r²SCAN+SOC gives CsInS2 (space group C2/c) a V/N of 35.3 Å^3/atom.
r2SCAN gives ordered LiIn₀.₅Al₀.₅Se₀.₅S₁.₅ (space group P1) (-0.8% biaxial strain parallel to (001)) a V/N of 21.9 Å^3/atom.
HISS+SOC gives In₂Te (space group Cmcm) a V/N of 30.7 Å^3/atom.
PBEsol predicts that YScIn2N4 (space group I-4m2) (+3% biaxial strain in the (001) plane) has a V/N of 13.2 Å^3/atom.
SevenNet-0 (machine-learned potential) gives Mn5S4Se (space group Cm) (remark: not the ground state) a V/N of 23.3 Å^3/atom.
PBEsol predicts that MgHg2S3 (space group Cc) has a V/N of 24.3 Å^3/atom.
HSE06 gives SbCrO₃ (space group R3c) (remark: doubtful) a V/N of 12.4 Å^3/atom.
r²SCAN+SOC predicts that InAl₂GaBAs₅ (space group Cm) has a V/N of 21.8 Å^3/atom.
PBEsol gives La2H2Te2SeS (space group Pm) a V/N of 25.6 Å^3/atom.
LDA gives delta′-niobium(III) nitride (space group P6₃/mmc) (+1.5% [1-100] uniaxial strain) a V/N of 10.6 Å^3/atom. Experimentally, unstrained NbN (P63/mmc) has a volume of 10.55 Å³/atom (diffraction).
SevenNet-0 (machine-learned potential) predicts that NiAl2 (space group Fm-3m) has a V/N of 14.9 Å^3/atom.
r2SCAN predicts that Sr2BN2I (space group R-3m) has a V/N of 23.5 Å^3/atom. Experiment gives Sr2BN2I (P21/m) a volume of 23.97 Å³/atom (diffraction).
BEEF-vdW gives elemental sulfur (S) (space group Cmcm) a V/N of 28.6 Å^3/atom. In the lab, S (Fddd) shows a volume of 25.52 Å³/atom (diffraction).
AM05+U gives ordered Mg₀.₅Cd₀.₅Cu₂O₃ (space group Pmm2) a V/N of 10.7 Å^3/atom.
HSE06 predicts that CsMg₂Cd₂P₃ (space group R-3m) has a V/N of 25.6 Å^3/atom.
HSE06 predicts that NbTa₂W₃ (space group P2/m) has a V/N of 16.7 Å^3/atom.
WC predicts that caesium hexachloroantimonate (CsSbCl₆) (space group R-3) (-2.4% biaxial strain parallel to (0001)) has a V/N of 29.3 Å^3/atom.
r²SCAN+D3(BJ)-ATM predicts that Bi4TeSO12 (space group C222) has a V/N of 13.9 Å^3/atom.
LDA gives W2Se3Te (space group P3m1) (+1.5% biaxial strain in the (0001) plane) a V/N of 21.2 Å^3/atom.
r2SCAN predicts that Pb₂SnS₂Se (space group I4/mmm) has a V/N of 26.8 Å^3/atom.
SevenNet-l3i5 (machine-learned potential) predicts that TlBiF₄ (space group R-3m) has a V/N of 19.3 Å^3/atom.
PBEsol predicts that BaRhGe₃ (space group I4mm) has a V/N of 20.6 Å^3/atom.
MACE-MPA-0 (machine-learned potential) predicts that ordered Mg₂In₀.₅Ga₀.₅SbN₄ (space group Pm) has a V/N of 13.9 Å^3/atom.
HSE06 gives Ba₂CuAuO₄ (space group C2/m) a V/N of 17.3 Å^3/atom.